First-principles data

[PBE0] MgZn3O4 (P3m1): calculated smallest direct gap = 3.620 eV; vs lab value: MgZn3O4 (alloy, P63mc): band gap = 3.83 eV (film, optical absorption)
[r2SCAN meta-GGA] Au4Cr (I4/m) (remark: not the ground state; without LO-TO splitting): top optical phonon = 174 cm-1
[PET-OMat-S (machine-learned potential)] MgSb2C2 (P-3m1): energy of formation = 0.62 eV/atom
[r2SCAN meta-GGA] TaNbSi3C5 (P3m1), at a pressure of 3 GPa: phonon-limited resistivity at 300 K = 168.6 μΩ cm
[r2SCAN meta-GGA] Ta2AlC MAX phase, ε_biax = -3% in the (11-20) plane: strain normal to the (11-20) plane = 2.460 %
[GGA-PBEsol] Mg2MnHgTe4 (P3m1) (remark: not the ground state): energy of formation = -0.41 eV/atom
[DD-r2SCANH] Pb2Ti3O8 (C2/m): calculated band gap = 3.63 eV
[GGA-PBEsol] K4Pb2Bi3Sb (Cm): volume = 42.0 Å³/atom
[HSE06 hybrid DFT] PbNb2GaSb2 (P-4m2), on the lattice of GeNb2GaSb2 (remark: without LO-TO splitting): top optical phonon = 262 cm-1
[r2SCAN meta-GGA] CsRbH4N2 (Pm), ε_biax = -1.5% in the (001) plane: lowest optical phonon at the zone centre (negative if imaginary) = 39.63 cm⁻¹, mean electronic relative permittivity = 2.700, long-wavelength refractive index (mean over directions) = 1.643
[HSE06 hybrid DFT] AgCuIn2S4 (I-42m): calculated smallest direct gap = 1.087 eV, hole mass (harmonic mean over directions) = 0.361 m_e
[r2SCAN meta-GGA] Hf2Pd3Ag (P4mm): calculated band gap = 0.00 eV
[GGA-PBEsol] BaSnF6 (R-3m), +1% uniaxial deformation along [11-20]: static permittivity = 10.7
[MACE-MPA-0 (machine-learned potential)] CaPd2GeSi (I4mm): energy of formation = -0.76 eV/atom
[EAM (force field)] Pt2Pd2Co3Ni (C2/m): volume = 12.9 Å³/atom
[MACE-MPA-0 (machine-learned potential)] Na2LuScSeS3 (Pm): energy of formation = -1.76 eV/atom
[HSE06 hybrid DFT] Mn5Hg2S6Se (Imm2) (remark: not the ground state): energy of formation = -0.88 eV/atom
[GGA-PBEsol] NaInTiF6 (P312) (remark: without LO-TO splitting): top optical phonon = 569 cm-1
[HSE06+D3(BJ)] Pt2S3Te (P3m1) (remark: doubtful: it relaxed to a cell whose proportions differ from the given one's by over 8%): lowest optical phonon at the zone centre (negative if imaginary) = 50.77 cm⁻¹
[sX-LDA] tetradymite-type Sb2SeTe2 (remark: doubtful: the gap is so narrow that the bands may be crossed or inverted): calculated smallest direct gap = 0.035 eV; vs lab value: band gap = 0.34 eV (296 K, optical transmission)
[MGGAC] Mg2CdZnTe4 (P-42m) (remark: doubtful): mean electron mass = 0.22 m_e
[PET-MAD-S 1.6+D3(BJ) (machine-learned potential)] Cs2SrPbCl6 (Fm-3m): lowest optical phonon at the zone centre (negative if imaginary) = -81.29 cm⁻¹
[GGA-PBEsol] MnRuNiGa (I-4m2): density of states within about 0.4 eV of the Fermi level = 0.701 states/eV per atom, spin polarisation near the Fermi level = 53.09 %, largest spin moment on one atom = 3.138 μB
[GGA-PBEsol] CaRhO6Cl (P312) (remark: without LO-TO splitting): top optical phonon = 717 cm-1
[GGA-PBEsol] Ta6CuSn (Pm-3): volume = 17.3 Å³/atom
[GGA-PBEsol] MgAl2Te4 (P-42m): static permittivity = 9.9
[GGA-PBEsol] HfGa2Al (I4/mmm), on the lattice of TaGa2Al: resistivity times mean free path, ρλ (in the basal plane) = 14.73 10⁻¹⁶ Ω m², resistivity times mean free path, ρλ (along c) = 14.29 10⁻¹⁶ Ω m²
[GGA-PBEsol] Ag2HgGeTe4 (I-4), +0.75% biaxial strain in the (001) plane (remark: without LO-TO splitting): top optical phonon = 204 cm-1
[PET-OMat-S (machine-learned potential)] HgSnN2 (I-42d), at the lattice parameters of CdSnN2 (remark: without LO-TO splitting): top optical phonon = 656 cm-1
[HSE06 hybrid DFT] CsAgPbF6 (P312): calculated band gap = 3.48 eV
[GGA-PBEsol] ilmenite NaNbO3: static permittivity = 14.5; vs lab value: NaNbO3 (perovskite, Pbcm): static permittivity = 350
[r2SCAN meta-GGA] Cd5HgS2Te4 (P3m1): hole mass (harmonic mean over directions) = 0.175 m_e